GGA-PBEsol predicts that hexagonal La$_2$O$_3$ has a G$_{VRH}$ of 44.10 GPa, a Hill-averaged Young's modulus of 118.3 GPa, a c$_{11}$ of 216.8 GPa, a c$_{12}$ of 131.1 GPa and a c$_{13}$ of 86.77 GPa. GGA-PBE predicts that GaAl3P2Sb2 (P-4m2) (+3% biaxial strain in the (001) plane, other dimensions held) has a m$_h$* (harmonic average over directions) of 0.160 m0, a strain-induced change in total energy of 18.49 meV per atom and an average in-plane normal stress (+ tensile, − compressive) of 3.774 GPa. PET-OMAD-S (machine-learned potential) gives Li$_6$CuZn (P-6m2, hexagonal) a G$_{VRH}$ of 10.93 GPa, a Hill-averaged Young's modulus of 28.48 GPa, a c$_{11}$ of 38.23 GPa, a c$_{12}$ of 19.51 GPa, a c$_{13}$ of 11.71 GPa and a c$_{33}$ of 54.66 GPa. SevenNet-0 (machine-learned potential) predicts that BaSnZr$_2$O$_6$ (Pmm2, orthorhombic) has a cell volume per atom of 15.4 A^3/atom. GGA-PBEsol predicts that Hf$_2$Mo$_2$CN (Cmmm, orthorhombic) (+2% isotropic strain within the (010) plane) has a cell parameter a of 7.112 angstrom, a b of 7.471 angstrom, a length of lattice vector c of 3.174 angstrom, a density ρ of 11.32 g cm⁻³, an average distance from each atom to its closest neighbor of 2.153 angstrom and a minimum first-shell distance around Mo of 2.128 angstrom. GGA-PBEsol predicts that Ge$_2$SSe (R-3m, rhombohedral) has a cell volume per atom of 20.3 A^3/atom. GGA-PBEsol gives CaPd$_2$As$_2$ (I4/mmm, tetragonal) (-4.5% isotropic strain within the (001) plane) (remark: doubtful) a strain-induced change in total energy of 28.53 meV per atom. GGA-PBEsol predicts that Cu$_4$O$_2$SeS (P2, monoclinic) (-2.25% isotropic strain within the (001) plane) has a cell volume per atom of 13.8 A^3/atom. LDA predicts that Sc$_2$Ge$_2$S$_5$ (P-3m1, trigonal) has an E$_{form}$ of -1.30 eV/atom. MACE-MPA-0 (machine-learned potential) gives TiPt3Al8 (C222) an E$_{form}$ of -0.52 eV/atom. Stillinger-Weber (force field) gives Hg$_2$STe (P3m1, trigonal) (uniaxial [0001] strain of +2%) a strain-induced change in total energy of 1.966 meV per atom and a stress along the uniaxial loading direction (positive for tension) of 1.092 GPa. RPBE predicts that Li$_3$FeN$_2$ (Ibam, orthorhombic) ([001], [100] shear strain component = +1.8%) has a total magnetic moment per atom of 0.17 Bohr magnetons per atom. PET-OMat-S (machine-learned potential) predicts that ZnMg$_2$N$_2$ (P-3m1, trigonal) has a cell volume per atom of 11.6 A^3/atom. GFN1-xTB (tight binding) gives Al$_7$PAs$_6$ (Imm2, orthorhombic) ((001)-plane biaxial strain: +1%, cell clamped out of plane) a strain-induced change in total energy of 1.906 meV per atom and an average in-plane normal stress (+ tensile, − compressive) of 1.380 GPa. MACE-MPA-0 (machine-learned potential) predicts that RhNiAl$_2$ (P4/mmm, tetragonal) (uniaxial [001] strain of +2.4%) has a strain-induced change in total energy of 3.500 meV per atom and a stress along the uniaxial loading direction (positive for tension) of 3.528 GPa. optB88-vdW gives InGe$_2$TaTe$_8$ (Cm, monoclinic) (uniaxial [010] strain of -0.75%) a DOS within ~0.4 eV of E$_F$ of 0.345 states/eV per atom. PBE+D3(BJ) gives Mo$_2$S$_3$Se (C2/m, monoclinic) (-0.8% isotropic strain within the (100) plane) a cell parameter a of 25.21 angstrom, a b of 3.154 angstrom, a length of lattice vector c of 5.459 angstrom, a density ρ of 5.742 g cm⁻³, an average distance from each atom to its closest neighbor of 2.414 angstrom and a minimum first-shell distance around S of 2.391 angstrom. WC predicts that zincblende SiGe has a m$_h$* (harmonic average over directions) of 0.143 m0. GGA-PBEsol gives TiBiFe2O6 (R3) (+3% biaxial strain in the (0001) plane, other dimensions held) a total magnetic moment per atom of 0.01 Bohr magnetons per atom. GGA-PBEsol predicts that Ti$_2$TaNbSi$_8$ (Cm, monoclinic) (uniaxial [001] strain of -0.5%) has a cell volume per atom of 14.2 A^3/atom. GGA-PBE predicts that Co$_2$RuPdSi$_8$ (Pmm2, orthorhombic) has a DOS within ~0.4 eV of E$_F$ of 0.396 states/eV per atom. r²SCAN predicts that Cd$_4$SSe$_2$Te (Cm, monoclinic) has a density ρ of 5.409 g cm⁻³, an average distance from each atom to its closest neighbor of 2.627 angstrom, a cell parameter a of 14.48 angstrom, a b of 4.375 angstrom, a length of lattice vector c of 7.557 angstrom and a lattice angle β of the conventional cell of 100.3 deg. GGA-PBEsol gives AgCuS (Cmcm, orthorhombic) (+1.5% isotropic strain within the (100) plane) a cell parameter a of 3.845 angstrom, a b of 6.815 angstrom, a length of lattice vector c of 8.168 angstrom, a density ρ of 6.315 g cm⁻³, an average distance from each atom to its closest neighbor of 2.301 angstrom and a minimum first-shell distance around Ag of 2.416 angstrom. As measured, AgCuS (Cmcm) has a = 4.06, b = 6.66, c = 7.99 Å (diffraction, on the paper's own axes). As measured, unstrained AgCuS (stromeyerite, Cmcm) has a density of 6.194 g/cm³ (X-ray density). GGA-PBE predicts that PbHfO$_3$ (Pnma, orthorhombic) has a cell volume per atom of 14.1 A^3/atom. Measurements on PbHfO3 (Pbam) find a volume of 14.12 Å³/atom (diffraction). GGA-PBEsol predicts that SnGeSi$_2$O$_8$ (Immm, orthorhombic) ([001], [100] shear strain component = +1.5%) (remark: without LO-TO splitting) has a highest Γ-point phonon frequency of 878 cm^-1. PET-OMat-S (machine-learned potential) gives NaLiS$_2$ (P3m1, trigonal) (+1.5% isotropic strain within the (0001) plane) a cell volume per atom of 20.2 A^3/atom. GGA-PBE gives PbSi$_2$C$_3$ (Imm2, orthorhombic) (uniaxial [010] strain of +0.8%) (remark: without LO-TO splitting) a highest Γ-point phonon frequency of 810 cm^-1. GGA-PBE predicts that In2GaAlSb4 (P-4m2) has a cell volume per atom of 33.2 A^3/atom. LDA predicts that WTi$_3$O$_8$ (Cm, monoclinic) (-2.4% isotropic strain within the (001) plane) (remark: doubtful: the cell's symmetry or starting geometry may have kept it from a lower structure) has a length of lattice vector c of 7.801 angstrom, a density ρ of 5.766 g cm⁻³, an average distance from each atom to its closest neighbor of 1.922 angstrom, a minimum first-shell distance around O of 1.890 angstrom, a maximum first-shell bond length around oxygen of 2.181 angstrom and a perpendicular strain ε$_⊥$ along the (001) normal of 4.397 %. LDA predicts that Zr$_2$SiGe (Pmn2$_1$, orthorhombic) has an E$_{form}$ of -0.95 eV/atom. GW (G0W0@LDA) predicts that Sr2H2ClBr (P4mm) (at 4 GPa) has a calculated bandgap of 5.60 eV. r²SCAN gives Sr$_2$HfTiO$_6$ (Amm2, orthorhombic) a cell volume per atom of 13.1 A^3/atom.